Simulation summary

| crystal | symmetry | lab value | theory | result |
|---|---|---|---|---|
| LaTiRh2Zn | I-4m2, tetragonal | - | PBEsol+DMFT | largest lasting moment of a d shell in the paramagnet 0.162 μB; largest instantaneous moment of a d shell 1.606 μB; mass enhancement of the quasiparticles 1.115 |
| ordered Hf0.75Ti0.25RhP | P-43m, cubic | - | r2SCAN | lowest optical phonon at the zone centre (negative if imaginary) 110.9 cm⁻¹ |
| NiC2N2S2 | P-1, triclinic | NiC2N2S2 (C2/m): ordered moment 1.75 μB (for Ni, 1.5 K, neutron powder diffraction) | HSE06 | largest spin moment on one atom 1.590 μB |
| Na2AcLuSe4 | P2/m, monoclinic | - | PBEsol | lowest optical phonon at the zone centre (negative if imaginary) 47.09 cm⁻¹ |